Calculated properties

Compound  Symmetry  Case  Method  Remark  Result  experiment
trigonal ordered Sn0.75Si0.25  P3m1  -3% biaxial strain in the (0001) plane  SevenNet-0 (machine-learned potential)  -  E(ε) − E(0) 10.91 meV per atom; mean biaxial stress (tension positive) -1.801 GPa  -
hexagonal NbMoN2  P-6  -1.5% uniaxial strain along [11-20]  DFT-PBEsol  -  volume 10.8 Å^3/atom  -
monoclinic ordered In0.25Ga0.25Al0.5N  Cm  -1% biaxial strain in the (001) plane  DFT-PBEsol  -  maximum distance from Al to its first-shell neighbors 1.978 Å; εzz (z normal to the (001) plane) 0.801 %  -
NiPtO4  -  two-dimensional structure, +4% biaxial strain in its plane  DFT-PBE  -  calculated Eg 0.48 eV  -
cubic NbO2 (niobium(IV) oxide)  Fm-3m  at 6 GPa  LAK  -  calculated Eg 0.00 eV  NbO2 (I41/a) at ambient pressure: band gap 0.88 eV
monoclinic PtPd2NiSi4  Pm  +3% biaxial strain in the (001) plane  DFT-PBEsol  -  density of states N(E) averaged over approximately EF ± 0.2 eV 0.253 states/eV per atom; E(ε) − E(0) 19.84 meV per atom; mean biaxial stress (tension positive) 7.141 GPa  -
Cs2AgAsCl6  P4/mmm  at 6 GPa  DFT-PBE  -  a-axis length 4.971 Å; lattice parameter c 10.23 Å; crystal density 4.343 g/cc; mean nearest-neighbour (NN) spacing 2.661 Å; avg. NN distance at the As site (6 neighbors) 2.463 Å  -
Ga2SeS  P-3m1  P-3m1 order with 17% unlike pairs  PBE+D3(BJ)  -  crystal density 4.487 g/cc; mean nearest-neighbour (NN) spacing 2.416 Å; a-axis length 3.693 Å; lattice parameter c 31.40 Å  -
trigonal ordered Cd0.5Hg0.25Zn0.25S  P3m1  P3m1 order with 40% unlike pairs  Stillinger-Weber (force field)  -  volume 23.5 Å^3/atom  -
orthorhombic Ba2PbTi3O9  Cmm2  -  LDA+U  doubtful: this method may have relaxed the cell to another structure than the given one  volume 12.3 Å^3/atom  -
tetragonal LaPd2P2  I4/mmm  +3.6% biaxial strain in the (001) plane, other dimensions held  DFT-r2SCAN  -  density of states N(E) averaged over approximately EF ± 0.2 eV 0.312 states/eV per atom; E(ε) − E(0) 35.76 meV per atom; mean biaxial stress (tension positive) 8.334 GPa  -
rhombohedral ordered Mg0.5Cd0.5SnO3  R3  +1.5% uniaxial strain along [0001]  DFT-r2SCAN  -  mean transverse strain ε_trans -0.293 %  -
Sn2GeSi5  Pm  -  DFT-r2SCAN  -  volume 23.8 Å^3/atom  -
cubic TiPdSn  F-43m  on the lattice of HfPdSn  PET-MAD-S 1.6 (machine-learned potential)  -  polycrystalline longitudinal sound velocity 4.549 km/s; polycrystalline shear wave velocity 2.495 km/s; θD from elastic constants 300.1 K  -
hexagonal Li3As (trilithium arsenide)  P6_3/mmc  on the lattice of Li3Sb  HSE06@PBE  -  calculated minimum direct energy gap 1.708 eV  -
tetragonal ordered CdSe0.5Te0.5  P-4m2  -  PET-OMAD-S (machine-learned potential)  -  volume 31.1 Å^3/atom  -
Mg3O2Se  P-3m1  on the lattice of Mg3O2S  DFT-PBE  -  mean nearest-neighbour (NN) spacing 2.252 Å; avg. NN distance at the Se site (6 neighbors) 2.535 Å  -
nickeline (nickel monoarsenide)  -  at 7.5 GPa  PET-OMat-S (machine-learned potential)  -  volume 13.7 Å^3/atom  NiAs (P63/mmc) at ambient pressure: volume 14.07 Å³/atom (diffraction)
orthorhombic MgCr2O4 (magnesium chromite)  Cmc2_1  +1% uniaxial strain along [001]  DFT-PBE  -  me* 2.03 mₑ  -
orthorhombic ordered Ta0.5Nb0.5  Cmmm  -  DFT-r2SCAN  -  volume 18.0 Å^3/atom  -
monoclinic ordered MgSn0.5Ge0.5O3  Cm  -1.5% biaxial strain in the (100) plane, other dimensions held  DFT-PBEsol  -  E(ε) − E(0) 5.519 meV per atom; mean biaxial stress (tension positive) -4.684 GPa  -
low quartz (silicon(IV) oxide)  -  +3% uniaxial strain along [1-100], other dimensions held  rigid-ion Morse (force field)  without LO-TO splitting  highest-frequency Γ mode without LO–TO splitting 1051 cm^-1  unstrained SiO2 (P3221): highest zone-centre phonon 1157 cm⁻¹ (1.5 K, infrared reflectivity fit)
Hg2SSe  P-4m2  -  DFT-PBEsol  doubtful  Hill-averaged shear modulus GH 13.19 GPa; modulus of elasticity (Hill average) 36.65 GPa; elastic tensor component C11 79.72 GPa; elastic tensor component C12 36.21 GPa; elastic tensor component C13 50.47 GPa; elastic tensor component C33 65.00 GPa  -
trigonal SrBi2O6  P-31m  -  DFT-PBEsol  -  me* 0.38 mₑ  -
hexagonal Na3Sb  P63/mmc  -  DFT-PBEsol  -  lowest Γ-point phonon frequency excluding acoustic modes (imaginary reported as negative) 46.07 cm^-1  -
L12 MnPt3  Pm-3m  at 6 GPa  DFT-r2SCAN  -  density of states N(E) averaged over approximately EF ± 0.2 eV 0.688 states/eV per atom; average Fermi velocity 4.878 10⁵ m/s; degree of spin polarisation around EF 22.34 %; maximum site-projected spin moment 4.014 Bohr magnetons  MnPt3 (Pm-3m) at ambient pressure: ordered moment 3.6 μB (for Mn)
hexagonal B2NAs  P-6m2  on the lattice of B2NP  rev-vdW-DF2  -  lowest Γ-point phonon frequency excluding acoustic modes (imaginary reported as negative) -413.3 cm^-1  -
monoclinic ordered Si0.5Ge0.5  C2/m  -1.5% biaxial strain in the (100) plane  GLLB-SC  -  harmonic mean of the directional hole effective masses 0.159 mₑ  -
orthorhombic Ti3VO8  Cmmm  -1.2% biaxial strain in the (001) plane  TPSS  -  calculated Eg 0.00 eV  -
tetragonal CaTa2O6 (calcium metatantalate)  P4_2/mnm  -  PBE0@PBE  -  calculated Eg 5.07 eV  CaTa2O6 (phase not stated): band gap 4.0 eV
trigonal Ga3P2As  P3m1  +3% shear strain between [11-20] and [0001]  HSE06@PBE  -  calculated Eg 1.88 eV  -
rhombohedral B4NPSb2  R3m  -  DFT-PBEsol  -  ΔHf 0.43 eV/atom  -